DFT results

Task: estimate the DFT-PBE result for 2H-SiGe.
Answer: ΔH_f 0.04 eV atom⁻¹

Task: estimate the DFT-PBEsol result for BeCdNBr (space group P3m1) (under 5 GPa pressure).
Answer: theoretical direct band gap 0.662 eV

In experiments on BaNbO3 (Pm-3m), the volume is 13.18 Å³/atom (diffraction).
Task: estimate the DFT-PBE result for cubic BaNbO3.
Answer: V/N 14.1 A^3/atom

Q: What does PBE+D3(BJ) give for Bi3Se4 (space group R-3m) (+1.6% strain along [1-100], no Poisson relaxation) (remark: doubtful)?
A: The strain energy per atom is 1.238 meV per atom.

Task: estimate the DFT-r2SCAN result for Si2GeSn (space group R3m) (uniaxial [1-100] strain of +0.8%).
Answer: cell parameter a 4.111 Å, c-axis lattice parameter 20.06 Å, mass density 4.220 g/cm³, ⟨d_NN⟩ 2.457 Å, smallest first-neighbour distance of silicon 2.403 Å and longest Si–neighbour distance in the first coordination sphere 2.601 Å

Task: estimate the DFT-PBEsol result for Sc2TaNbO8 (space group P2).
Answer: ΔH_f -3.23 eV atom⁻¹

Task: estimate the PET-MAD-S 1.6 (machine-learned potential) result for Li3Al2 (space group R-3m) (+1% biaxial strain in the (0001) plane).
Answer: strain energy per atom 1.282 meV per atom and average of the two in-plane principal stresses (tension taken as positive) 1.222 GPa

Q: What does DFT-r2SCAN give for ZnSnN2 (space group P-6m2)?
A: The electronic density of states at the Fermi level N(E_F) is 0.274 states/eV per atom.

Q: What does DFT-PBE give for FeMn2CSn (space group P4/mmm) (at 4 GPa)?
A: The V/N is 11.5 A^3/atom.

Task: estimate the PBE+U result for SrNi2Al2O6 (space group I4/mcm).
Answer: cell parameter a 9.839 Å and c-axis lattice parameter 6.504 Å

As measured, SrTiO3 (Pm-3m) at ambient pressure has a volume of 11.91 Å³/atom (diffraction).
Q: What does DFT-PBEsol give for cubic SrTiO3 (space group Pm-3m) (under 4 GPa pressure)?
A: The V/N is 11.6 A^3/atom.

Task: estimate the r²SCAN+D4 result for Na2SiO3 (space group Cmc2_1) ((010) biaxial strain, ε = +1%) (remark: doubtful).
Answer: hole effective mass (harmonic mean over directions) 3.304 mₑ

Task: estimate the DFT-PBEsol result for SiO2 (space group P1).
Answer: longest Si–neighbour distance in the first coordination sphere 1.652 Å

In the lab, MoSSe (Janus 1H monolayer, P3m1) shows an optical gap of 1.75 eV (monolayer, 77 K, photoluminescence).
Q: What does GW (G₀W₀@PBE) give for MoSSe (space group P-6m2) (+6.75% shear strain between [1-100] and [0001])?
A: The theoretical VBM–CBM gap is 1.08 eV.

Q: What does PET-OMat-S (machine-learned potential) give for HfTiS2Se2 (space group C2) (constrained to the HfSnS2Se2 lattice)?
A: The lowest q = 0 optical phonon frequency ν_opt (minus sign if imaginary) is 40.16 cm^-1.

Q: What does GFN1-xTB (tight binding) give for InGa3N4 (space group P-4m2) ((001) biaxial strain, ε = -1.2%)?
A: The strain energy per atom is 1.579 meV per atom and the average of the two in-plane principal stresses (tension taken as positive) is -1.591 GPa.